[r²SCAN+rVV10] Nb2PdS4 (R-3m): volume = 19 Å³/atom
[r2SCAN] KNa3Nb2SbAsO12 (C2/m): volume = 13 Å³/atom
[HSE06+D3] Ba2AsF (R-3m): volume = 28 Å³/atom
[HSE06] Sr5O2(AsO4)2 (P2_1): volume = 17 Å³/atom
[r2SCAN] scandium pyrogermanate (Fd-3m): volume = 10 Å³/atom
[r2SCAN] GdIn31O48 (P2): volume = 13 Å³/atom
[r2SCAN] Ta2Te2O11 (Pnma): volume = 12 Å³/atom
[r2SCAN] Y6ScMg22 (R3m): volume = 25 Å³/atom
[r2SCAN] Cu2ZrSiS5 (C2): volume = 21 Å³/atom
[r²SCAN+rVV10] Zn37Mn2PtTe40 (Pm): volume = 28 Å³/atom
[r2SCAN] YPtAs (P-6m2): volume = 20 Å³/atom
[HSE06] TaVO4 (I-4m2): volume = 12 Å³/atom
[LDA] CuNi3Te8 (P-3m1): volume = 21 Å³/atom
[r2SCAN] Mn3As (Cmcm): volume = 15 Å³/atom
[r2SCAN] nickel niobate (P4_2/mnm): volume = 11 Å³/atom [experiment: NiNb2O6 (Pbcn): volume 11.09 Å³/atom (diffraction)]
[r²SCAN+rVV10] MoZn (Amm2): volume = 15 Å³/atom
[HSE06] AuGe7V16O48 (P1): volume = 10 Å³/atom
[PBE0] LiSrYMg3N4 (Pc): volume = 13 Å³/atom
[r²SCAN+rVV10] Ac2CoGe (R3m): volume = 31 Å³/atom
[r2SCAN] cesium aluminate (C2/c): volume = 20 Å³/atom [experiment: CsAlO2 (Fd-3m): volume 16.60 Å³/atom (diffraction)]
[r²SCAN+rVV10] BaY2SiO3N2 (I4cm): volume = 13 Å³/atom
[r²SCAN+rVV10] Sc2OsSi (F-43m): volume = 16 Å³/atom
[r²SCAN+rVV10] Ba3AlBi3 (Cmce): volume = 40 Å³/atom
[r²SCAN+rVV10] NiIrGe2 (Pmc21): volume = 14 Å³/atom